AlB2-type tantalum diboride by GGA-PBEsol -> atomic volume 9.0 Å3/atom [measured: volume = 8.98 Å³/atom (diffraction)]
Li<sub>5</sub>NbO<sub>5</sub> in #2 by r²SCAN -> atomic volume 9.8 Å3/atom
Ca<sub>2</sub>InNi<sub>2</sub> in #65 by r²SCAN -> atomic volume 21.4 Å3/atom
InSbSn in #62 by r²SCAN+rVV10 -> atomic volume 27.6 Å3/atom
B2 MgRh by r²SCAN -> atomic volume 14.8 Å3/atom [measured: volume = 14.88 Å³/atom (diffraction)]
BBaCuLaO<sub>5</sub> in #100 by r²SCAN -> atomic volume 13.0 Å3/atom [measured: volume = 12.96 Å³/atom (diffraction)]
Al<sub>4</sub>Gd<sub>3</sub>O<sub>12</sub>Sm in #6 by r²SCAN -> atomic volume 10.4 Å3/atom
InNi<sub>2</sub>Y<sub>2</sub> in #65 by r²SCAN -> atomic volume 20.3 Å3/atom
Ho<sub>6</sub>O<sub>12</sub>W in #148 by HSE -> atomic volume 13.2 Å3/atom [measured: volume = 13.48 Å³/atom (diffraction)]
lithium lead iodide (LiPbI<sub>3</sub>) in #36 by HSE06+D3 -> atomic volume 37.5 Å3/atom
CuNiO<sub>12</sub>V<sub>4</sub> in #2 by r²SCAN+U -> atomic volume 11.1 Å3/atom
Ag<sub>5</sub>Cr<sub>2</sub>F<sub>12</sub> in #2 by r²SCAN -> atomic volume 14.1 Å3/atom
CsCl-type LiMg by r²SCAN+rVV10 -> atomic volume 20.1 Å3/atom
copper metavanadate (CuV<sub>2</sub>O<sub>6</sub>) in #2 by r²SCAN+U -> atomic volume 12.2 Å3/atom
barium carbide (BaC<sub>2</sub>) in #15 by r²SCAN -> atomic volume 23.7 Å3/atom
WSe2 in R3m by HSE06+D3 -> atomic volume 19.0 Å3/atom [measured: WSe2 (P63/mmc): volume = 20.26 Å³/atom (diffraction)]
CuIn<sub>2</sub>Pd<sub>5</sub> in #55 by revTPSS -> atomic volume 15.3 Å3/atom
C<sub>3</sub>Ho<sub>2</sub>Ta<sub>2</sub> in #12 by r²SCAN -> atomic volume 15.3 Å3/atom
S<sub>3</sub>SeSr<sub>4</sub> in #12 by r²SCAN -> atomic volume 28.4 Å3/atom
orthorhombic tin tungstate by r²SCANh -> atomic volume 13.7 Å3/atom [measured: volume = 13.65 Å³/atom (diffraction)]
Ga<sub>2</sub>InSb<sub>3</sub> in #9 by r²SCAN+rVV10 -> atomic volume 30.4 Å3/atom
Cu<sub>7</sub>Zn<sub>16</sub>Zr<sub>6</sub> in #225 by r²SCAN -> atomic volume 14.9 Å3/atom
AlPS<sub>2</sub>Se<sub>2</sub> in #1, non-spin-polarized by r²SCAN+rVV10 -> atomic volume 26.9 Å3/atom
C<sub>2</sub>V<sub>5</sub> in #15 by r²SCAN -> atomic volume 10.6 Å3/atom